Simulation summary

## quadruple perovskite NaCu<sub>3</sub>Ru<sub>4</sub>O<sub>12</sub>
r²SCAN results
shear modulus of elasticity: 105 GPa
Young's modulus: 274 GPa

## Chevrel-phase Mo<sub>3</sub>S<sub>4</sub>
r²SCAN results
shear modulus of elasticity: 28 GPa
Young's modulus: 75 GPa

## In<sub>2</sub>Ti<sub>8</sub>N<sub>7</sub> [P-6m2, No. 187]
DFT-LDA results
shear modulus of elasticity: 138 GPa
Young's modulus: 343 GPa

## Cu<sub>17</sub>GaP<sub>9</sub> [I-4m2, No. 119]
r²SCAN results
shear modulus of elasticity: 48 GPa
Young's modulus: 127 GPa

## Li3Pd [Fm-3m]
r²SCAN results
shear modulus of elasticity: 14 GPa
Young's modulus: 37 GPa

## HfTi<sub>2</sub>SbN<sub>2</sub> [P6<sub>3</sub>/mmc, No. 194]
r²SCAN results
shear modulus of elasticity: 66 GPa
Young's modulus: 178 GPa

## B2S2O9 [C2]
r2SCAN+rVV10 results
shear modulus of elasticity: 42 GPa
Young's modulus: 94 GPa

## ThW<sub>6</sub>S<sub>8</sub> [R-3, No. 148]
r²SCAN results
shear modulus of elasticity: 60 GPa
Young's modulus: 153 GPa

## Sr<sub>2</sub>TaO<sub>4</sub> [I4/mmm, No. 139]
r2SCAN+rVV10 results
shear modulus of elasticity: 68 GPa
Young's modulus: 178 GPa

## GaAl<sub>3</sub>P<sub>4</sub> [Pmn2<sub>1</sub>, No. 31]
r²SCAN results
shear modulus of elasticity: 52 GPa
Young's modulus: 130 GPa

## Sr<sub>10</sub>Mg<sub>9</sub>Si<sub>10</sub> [P-4, No. 81]
r²SCAN results
shear modulus of elasticity: 29 GPa
Young's modulus: 72 GPa

## Te<sub>4</sub>O<sub>9</sub> [R-3, No. 148]
r2SCAN+D4 results
shear modulus of elasticity: 29 GPa
Young's modulus: 72 GPa

## Ba2CuP [P63/mmc]
r2SCAN+rVV10 results
shear modulus of elasticity: 6 GPa
Young's modulus: 16 GPa

## Cs<sub>2</sub>Zr<sub>7</sub>Ta<sub>2</sub>C<sub>6</sub>Bi<sub>4</sub> [P-1, No. 2]
r²SCAN results
shear modulus of elasticity: 29 GPa
Young's modulus: 71 GPa

## Sn3Te [P4/mmm]
r2SCAN+rVV10 results
shear modulus of elasticity: 30 GPa
Young's modulus: 75 GPa

## beta-hafnium nitride bromide
r²SCAN results
shear modulus of elasticity: 19 GPa
Young's modulus: 50 GPa

## Ni2Sn5 [I4/mmm]
r²SCAN results
shear modulus of elasticity: 34 GPa
Young's modulus: 89 GPa

## Ba<sub>2</sub>Zn(BO<sub>3</sub>)<sub>2</sub> [C2/m, No. 12]
r²SCAN results
shear modulus of elasticity: 32 GPa
Young's modulus: 85 GPa

## HfTiPd<sub>2</sub> [I4/mmm, No. 139]
r²SCAN results
shear modulus of elasticity: 49 GPa
Young's modulus: 132 GPa

## Lu6Nb3C8 [P1]
r²SCAN results
shear modulus of elasticity: 115 GPa
Young's modulus: 269 GPa

## LiSb(PO<sub>4</sub>)<sub>2</sub> [C2/m, No. 12]
r²SCAN results
shear modulus of elasticity: 29 GPa
Young's modulus: 69 GPa

## LiHg<sub>2</sub>InS<sub>4</sub> [Pmn2<sub>1</sub>, No. 31]
r2SCAN+rVV10 results
shear modulus of elasticity: 15 GPa
Young's modulus: 41 GPa

## Tl<sub>4</sub>Cu<sub>3</sub>CdF<sub>12</sub> [Im-3, No. 204]
r²SCAN results
shear modulus of elasticity: 26 GPa
Young's modulus: 68 GPa

## C15 CaAl2 [Fd-3m]
r²SCAN results
shear modulus of elasticity: 45 GPa
Young's modulus: 109 GPa
measured: Young's modulus 85.5 GPa (nanoindentation)

## Li4BaSb2 [R-3m]
r2SCAN+rVV10 results
shear modulus of elasticity: 26 GPa
Young's modulus: 60 GPa

## AgMg<sub>2</sub>GaS<sub>4</sub> [I-42m, No. 121]
r²SCAN results
shear modulus of elasticity: 21 GPa
Young's modulus: 57 GPa

## Ta<sub>6</sub>Ni<sub>16</sub>Ge<sub>3</sub>As<sub>4</sub> [I4/mmm, No. 139]
r²SCAN results
shear modulus of elasticity: 87 GPa
Young's modulus: 232 GPa

## PbNd6Ge2S14 [P3]
r²SCAN results
shear modulus of elasticity: 34 GPa
Young's modulus: 87 GPa

## LaBi<sub>8</sub>Fe<sub>7</sub>(BO<sub>3</sub>)<sub>16</sub> [P-1, No. 2]
r2SCAN+U results
shear modulus of elasticity: 59 GPa
Young's modulus: 153 GPa

## Ce4FeCo3Si4 [P-42m]
r²SCAN results
shear modulus of elasticity: 44 GPa
Young's modulus: 110 GPa

## Pb(SO4)F2 [P21/c]
r2SCAN+rVV10 results
shear modulus of elasticity: 22 GPa
Young's modulus: 57 GPa

## AlAs [Pbca]
r²SCAN results
shear modulus of elasticity: 39 GPa
Young's modulus: 99 GPa
measured: AlAs (F-43m): shear modulus 44 GPa, Young's modulus 116 GPa